DFT-HSE06 predicts that CsCl-type AlNi (remark: without LO-TO splitting) has a highest optical phonon frequency at Γ of 292 cm⁻¹.

r2SCAN+D3(BJ) predicts that AgCN (space group R3m) (remark: doubtful: it relaxed to a cell whose proportions differ from the given one's by over 8%; without LO-TO splitting) has a highest optical phonon frequency at Γ of 2220 cm⁻¹. Measurements on AgCN (R3m) find a highest zone-centre phonon of 2164 cm⁻¹ (powder, infrared spectroscopy).

PET-MAD-S 1.6 (machine-learned potential) gives rock salt ScN (space group Fm-3m) (under uniaxial strain of +4.5% in the [111] direction, other dimensions fixed) (remark: without LO-TO splitting) a highest optical phonon frequency at Γ of 318 cm⁻¹. Experimentally, ScN (Fm-3m) has a highest zone-centre phonon of 340.7 cm⁻¹ (film, spectroscopic ellipsometry).

PET-OMat-S (machine-learned potential) gives AgCuBa<sub>2</sub> (space group R3m) (remark: without LO-TO splitting) a highest optical phonon frequency at Γ of 138 cm⁻¹.

DFT-HSE06 gives FeFrF<sub>6</sub> (space group R-3) (same cell size and shape as FrOsF<sub>6</sub>) (remark: without LO-TO splitting) a highest optical phonon frequency at Γ of 681 cm⁻¹.

DFT-PBEsol predicts that Ga<sub>3</sub>SbNAs<sub>3</sub> (space group Pmm2) (same cell size and shape as Ga<sub>3</sub>AlNAs<sub>3</sub>) (remark: without LO-TO splitting) has a highest optical phonon frequency at Γ of 447 cm⁻¹.

GFN1-xTB (tight binding) gives Sn<sub>2</sub>Ge<sub>4</sub>SiC (space group Fmm2) (+2.4% uniaxial deformation along [001]) (remark: without LO-TO splitting) a highest optical phonon frequency at Γ of 499 cm⁻¹.

DFT-r2SCAN predicts that NbTaHf<sub>4</sub>C<sub>6</sub> (space group C2/m) (remark: without LO-TO splitting) has a highest optical phonon frequency at Γ of 708 cm⁻¹.

DFT-r2SCAN predicts that Al<sub>2</sub>ZrZn<sub>3</sub>Ir<sub>6</sub> (space group Immm) (ε<sub>biax</sub> = +1.5% in the (100) plane) (remark: without LO-TO splitting) has a highest optical phonon frequency at Γ of 312 cm⁻¹.

DFT-r2SCAN predicts that SrGeF<sub>6</sub> (space group Fm-3m) (ε<sub>biax</sub> = -1.2% in the (111) plane) (remark: without LO-TO splitting) has a highest optical phonon frequency at Γ of 664 cm⁻¹.

DFT-HSE06 predicts that L21 InPd<sub>2</sub>Zr (remark: without LO-TO splitting) has a highest optical phonon frequency at Γ of 167 cm⁻¹.

PET-OMAD-S (machine-learned potential) predicts that Al<sub>5</sub>Cu (space group Pmmm) (remark: without LO-TO splitting) has a highest optical phonon frequency at Γ of 325 cm⁻¹.

DFT-HSE06 predicts that BaPAs (space group P2<sub>1</sub>/m) (remark: without LO-TO splitting) has a highest optical phonon frequency at Γ of 410 cm⁻¹.

DFT-PBEsol gives Mg<sub>2</sub>STe (space group R3m) ([1-100], [0001] shear strain component = +3%) (remark: without LO-TO splitting) a highest optical phonon frequency at Γ of 367 cm⁻¹.

PET-MAD-S 1.6+D3(BJ) (machine-learned potential) gives Sn<sub>3</sub>SeS<sub>5</sub> (space group P3m1) (ε<sub>biax</sub> = -0.75% in the (0001) plane) (remark: without LO-TO splitting) a highest optical phonon frequency at Γ of 371 cm⁻¹.

MACE-MPA-0+D3(BJ) (machine-learned potential) gives Sb<sub>4</sub>SSe<sub>3</sub>Te<sub>2</sub> (space group R3m) (remark: without LO-TO splitting) a highest optical phonon frequency at Γ of 230 cm⁻¹.

r2SCAN+D3(BJ) predicts that AuPS<sub>2</sub> (space group Pm) (remark: without LO-TO splitting) has a highest optical phonon frequency at Γ of 594 cm⁻¹.

DFT-PBEsol gives Hf<sub>2</sub>CSn MAX phase ([1-100], [0001] shear strain component = +4.5%) (remark: without LO-TO splitting) a highest optical phonon frequency at Γ of 614 cm⁻¹.

PET-MAD-S 1.6 (machine-learned potential) gives Mo<sub>5</sub>Hf (space group P4/mmm) (remark: without LO-TO splitting) a highest optical phonon frequency at Γ of 242 cm⁻¹.

DFT-r2SCAN gives Sc5Ga3N8 (space group R-3m) (remark: without LO-TO splitting) a highest optical phonon frequency at Γ of 695 cm⁻¹.

DFT-r2SCAN predicts that C49 ZrSi<sub>2</sub> (+1.5% uniaxial deformation along [100]) (remark: without LO-TO splitting) has a highest optical phonon frequency at Γ of 448 cm⁻¹.

DFT-r2SCAN predicts that Mg<sub>4</sub>KSb<sub>3</sub> (space group P4/mmm) (pressurized to 2 GPa) (remark: without LO-TO splitting) has a highest optical phonon frequency at Γ of 290 cm⁻¹.

DFT-r2SCAN gives chalcopyrite InLiTe<sub>2</sub> ((110) in-plane biaxial strain of +2.4%, no out-of-plane cell relaxation) (remark: without LO-TO splitting) a highest optical phonon frequency at Γ of 287 cm⁻¹.

PET-OMat-S+D3(BJ) (machine-learned potential) predicts that GaInKNaF<sub>6</sub> (space group F-43m) ([001], [110] shear strain component = +4.5%) (remark: without LO-TO splitting) has a highest optical phonon frequency at Γ of 512 cm⁻¹.

DFT-r2SCAN gives MoHfGe (space group Pnma) (+1% uniaxial deformation along [010]) (remark: without LO-TO splitting) a highest optical phonon frequency at Γ of 308 cm⁻¹.

DFT-PBEsol gives Zn<sub>3</sub>MgSe<sub>3</sub>Te (space group Amm2) (ε<sub>biax</sub> = +3% in the (001) plane) (remark: without LO-TO splitting) a highest optical phonon frequency at Γ of 273 cm⁻¹.

DFT-r2SCAN gives Au<sub>3</sub>RhHf<sub>2</sub> (space group P4mm) (-0.5% uniaxial deformation along [110]) (remark: without LO-TO splitting) a highest optical phonon frequency at Γ of 168 cm⁻¹.

DFT-HSE06 gives Mg2ScPb (space group P4/mmm) (remark: without LO-TO splitting) a highest optical phonon frequency at Γ of 256 cm⁻¹.

DFT (LDA) gives Al<sub>2</sub>In<sub>3</sub>P<sub>2</sub>As<sub>3</sub> (space group R3m) (remark: without LO-TO splitting) a highest optical phonon frequency at Γ of 435 cm⁻¹.

DFT-PBEsol predicts that Al<sub>4</sub>CuSi (space group R-3m) (remark: without LO-TO splitting) has a highest optical phonon frequency at Γ of 320 cm⁻¹.

DFT-PBEsol predicts that AlNaI<sub>4</sub> (space group I-4) (remark: without LO-TO splitting) has a highest optical phonon frequency at Γ of 334 cm⁻¹.

PET-MAD-S 1.6+D3(BJ) (machine-learned potential) predicts that GaLiS<sub>2</sub> (space group P-4m2) (remark: without LO-TO splitting) has a highest optical phonon frequency at Γ of 421 cm⁻¹.